First-principles data

Formula  Space group  Case  Functional  Remark  Average volume per atom [Å3/atom]  expt.
tetragonal NiVZrSi2  #119  -  DFT (PBEsol)  -  14.5  -
Pb2CrSe2Te  P3m1  -  DFT (PBEsol)  -  25.5  -
tetragonal NbRuSr2O6  #123  -2% uniaxial strain along [110]  DFT (PBE)  -  12.9  -
Cs2Pt3S2Se2  Fmm2  -  DFT (PBE)  -  30.5  -
tetragonal NbTa2C2Si  #107  -  MACE-MPA-0 (machine-learned potential)  -  14.0  -
orthorhombic Pb2GeSiO8  #35  -  DFT (PBEsol)  -  11.2  -
bunsenite (nickel monoxide)  -  -  DFT-LDA  not the ground state; doubtful  8.3  volume 9.12 Å³/atom (diffraction)
SnO  Cmce  started as Cmce (form 1)  PBE+D3(BJ)  -  17.4  SnO (P4/nmm): volume 17.48 Å³/atom (diffraction)